Calculated properties

Ti3Mo3Co7 (R3m)
functional: PBEsol
lattice constant a: 4.699 Å
lattice constant c: 25.03 Å
density: 8.781 g/cm³
mean distance to the nearest neighbour: 2.437 Å
shortest distance from Co to its first shell of neighbours: 2.341 Å
longest distance from Co to its first shell of neighbours: 2.835 Å

In4Ga4SSe7 (Pm), -1.2% uniaxial strain along [010]
functional: CHGNet 0.3.0+D3(BJ) (machine-learned potential)
energy relative to the unstrained cell: 0.253 meV/atom
uniaxial stress, positive in tension: -0.326 GPa

TaNb2C3 (#187), biaxially strained by +1.2% in the (0001) plane
functional: PET-MAD-S 1.6 (machine-learned potential)
volume: 13.4 Å³/atom

PbSiCl6 (#5), [100] axis strained uniaxially by -1.2%
functional: HSE06@PBE
theoretical smallest direct gap: 4.749 eV

Pb3Si (#160)
functional: PET-MAD-S 1.6 (machine-learned potential)
remark: without LO-TO splitting
highest zone-center phonon frequency: 283 cm-1

CuInO2 (#156)
functional: r2SCAN+D3(BJ)-ATM
density of states within about 0.2 eV of the Fermi level: 0.402 states/eV per atom
mean Fermi velocity: 1.986 10⁵ m/s

ordered Ga0.5Al0.5P (#156), [0001] axis strained uniaxially by -1.5%
functional: GFN1-xTB (tight binding)
volume: 21.7 Å³/atom

ZrSe2 (#137)
functional: HSE06@PBE
theoretical band gap: 1.16 eV
measured: ZrSe2 (P-3m1): band gap 1.12 eV (single crystal, optical absorption)

WZ GaAs
functional: AM05
lowest optical phonon at the zone centre (negative if imaginary): 55.77 cm⁻¹

La4MgOS6 (#186), [0001] axis strained uniaxially by +1%
functional: PBE0
theoretical smallest direct gap: 4.671 eV

ZrScInC (#187), (10-10)-plane biaxial strain: -3%, cell clamped out of plane
functional: PBE
density of states within about 0.2 eV of the Fermi level: 0.584 states/eV per atom

fluorite-type SrCl2 (Fm-3m)
functional: HSE06
theoretical smallest direct gap: 6.786 eV
measured: band gap 7.5 eV (Cl K and L2)

ordered Sn0.1Ge0.9 (#44), at 4 GPa
functional: PBEsol
density of states within about 0.2 eV of the Fermi level: 0.020 states/eV per atom

TiSiC2 (P3m1)
functional: MACE-MPA-0 (machine-learned potential)
remark: without LO-TO splitting
highest zone-center phonon frequency: 696 cm-1

Ir2Co5Ni (#12), [100] axis strained uniaxially by +1.6%
functional: PBEsol
longest distance from Ir to its first shell of neighbours: 2.554 Å
mean transverse strain: -0.373 %

Cd3F2Br2Cl2 (#69)
functional: r2SCAN
theoretical smallest direct gap: 2.950 eV

breithauptite (NiSb) (#194), initial space group P63/mmc
functional: MACE-MPA-0 (machine-learned potential)
volume: 17.7 Å³/atom
measured: volume 17.22 Å³/atom (diffraction)

CuCoAl2 (Fm-3m)
functional: PBE
density of states within about 0.2 eV of the Fermi level: 0.532 states/eV per atom
mean Fermi velocity: 5.431 10⁵ m/s

TiVGe2 (#65), cell parameters taken from TiNbGe2
functional: revPBE
density of states within about 0.2 eV of the Fermi level: 0.749 states/eV per atom
mean Fermi velocity: 2.894 10⁵ m/s

YScGaN3 (#156)
functional: PBEsol
mean electron effective mass: 0.35 m_e

pyrite-type OsS2
functional: vdW-DF
longitudinal speed of sound in a polycrystal: 6.137 km/s
transverse speed of sound in a polycrystal: 3.763 km/s
elastic Debye temperature: 490.7 K

Pb2BiTaO6 (#148)
functional: MACE-MPA-0 (machine-learned potential)
bulk modulus: 101 GPa

CoNi2Al3 (#123), biaxially strained by +1% in the (001) plane
functional: EAM (force field)
energy relative to the unstrained cell: 1.446 meV/atom
mean in-plane stress, positive in tension: 2.016 GPa

InBNAs (P3m1)
functional: r2SCAN
formation energy: -0.17 eV/atom

TiMoVN3 (#44)
functional: PET-OMat-S (machine-learned potential)
formation energy: -1.01 eV/atom

anatase TiO2 (I41/amd), +2% uniaxial strain along [001], other dimensions held
functional: PET-OMAD-S (machine-learned potential)
remark: without LO-TO splitting
highest zone-center phonon frequency: 605 cm-1
measured: unstrained TiO2 (anatase, I41/amd): highest zone-centre phonon 639 cm⁻¹ (powder, Raman)

FeCoMnNi (#47)
functional: PBEsol
remark: doubtful
mean Fermi velocity: 2.533 10⁵ m/s

InP
functional: r2SCAN
volume: 25.7 Å³/atom
measured: volume 25.03 Å³/atom (diffraction)

Ti2TaMoSi4 (Pmm2), -1.5% biaxial strain in the (001) plane
functional: PBEsol
volume: 14.6 Å³/atom

ordered Ge0.7Si0.3 (#160)
functional: PBEsol
lattice constant a: 3.955 Å
lattice constant c: 48.41 Å
density: 4.502 g/cm³
mean distance to the nearest neighbour: 2.405 Å

Fe2CoNi (P4/mmm), -1.5% biaxial strain in the (001) plane
functional: MEAM (force field)
volume: 11.5 Å³/atom

Al3As2Sb (#156)
functional: r2SCAN
hole mass (harmonic mean over directions): 0.257 m_e
shear modulus (Hill average): 39.71 GPa
Young's modulus (Hill average): 99.50 GPa
elastic constant C11: 126.1 GPa
elastic constant C12: 39.77 GPa